Ti5C2N3 in R-3m, #166 ((0001) in-plane biaxial strain of +1%) was studied in DFT-PBE, where its calculated E_gap equals 0.00 eV. Within RPBE, anatase-type SnO2 in I41/amd, #141 is found to have a calculated E_gap of 1.21 eV. Measurements on SnO2 (phase not stated) find a band gap of 3.6 eV (bulk, approximate). Sb4SSeTe4 in C2/m, #12 was studied in HSE06@PBE (remark: doubtful: the step to a band edge, which was taken from another method's bands, may not hold here), where its calculated E_gap equals 0.00 eV. Within DFT-PBE, In2GaAlO6 in R3 is found to have a calculated E_gap of 2.22 eV. ordered Zn0.75Hg0.25S in P3m1, #156 was studied in DFT-r2SCAN, where its calculated E_gap equals 1.28 eV. Within revPBE, MnFe6Co in P4/mmm (P4/mmm order with 0% unlike pairs) is found to have a calculated E_gap of 0.00 eV. Within HSE06@PBE, SrCaNCl in R3m, #160 ((0001) in-plane biaxial strain of +3.6%) is found to have a calculated E_gap of 3.11 eV. Within HSE06@PBE, diamond (C) ((001) in-plane biaxial strain of -2%) is found to have a calculated E_gap of 5.03 eV. Experiment gives unstrained C (diamond, Fd-3m) a band gap of 5.45 eV (298 K). KNbO3 in P4mm (+2.25% biaxial strain in the (001) plane) was studied in DFT (LDA), where its calculated E_gap equals 1.43 eV. Within DFT-HSE06, CdHgAsBr in R3m, #160 is found to have a calculated E_gap of 0.00 eV. Within DFT-PBE, InSb5Al2N8 in I-4m2 (on the lattice of InGa5Al2N8) is found to have a calculated E_gap of 0.00 eV. ordered GaP0.25As0.75 in Pmm2, #25 was studied in DFT-r2SCAN, where its calculated E_gap equals 1.24 eV. Experiment gives GaP0.25As0.75 (alloy, F-43m) a band gap of 1.72 eV (film, photoluminescence). Within DFT-HSE06, rock salt BaTe (+2.4% [001] uniaxial strain) is found to have a calculated E_gap of 1.99 eV. Within HSEsol, NaBiS2 in R-3m, #166 is found to have a calculated E_gap of 2.07 eV. In experiments on NaBiS2 (alloy, Fm-3m), the band gap is 1.4 eV (nanostructure, optical absorption). Within DFT-r2SCAN, Sn4GePb7 in Cm, #8 is found to have a calculated E_gap of 0.00 eV. Within DFT-PBE, La3InN in Pm-3m, #221 (using the Gd3InN cell parameters) is found to have a calculated E_gap of 0.00 eV. Within r2SCAN0, Bi2VAsO8 in I-4 (+1.6% biaxial strain in the (110) plane) is found to have a calculated E_gap of 4.63 eV. Within PBE+D3(BJ), ordered In2S1.5Se1.5 in P2/m, #10 (remark: doubtful: the gap is so narrow that the bands may be crossed or inverted) is found to have a calculated E_gap of 0.04 eV. Within DFT-PBE, a 2D slab of VTe2 is found to have a calculated E_gap of 0.25 eV. Mo4GaSe8 in F-43m (+1.6% biaxial strain in the (001) plane) was studied in DFT-PBE, where its calculated E_gap equals 0.00 eV. KSbCrO3 in Imm2, #44 was studied in DFT-PBEsol, where its calculated E_gap equals 0.00 eV. Within SCAN, SnPb2S3 in I4/mmm, #139 (+1.5% axial strain along [001] at fixed cross-section) is found to have a calculated E_gap of 0.17 eV. TaVMoO8 in Cm, #8 (+1% [001] uniaxial strain) was studied in DFT-HSE06, where its calculated E_gap equals 2.32 eV. Ga2AlP3 in I-4m2, #119 ((110) in-plane biaxial strain of +2%) was studied in GW (G0W0 from PBE), where its calculated E_gap equals 2.00 eV.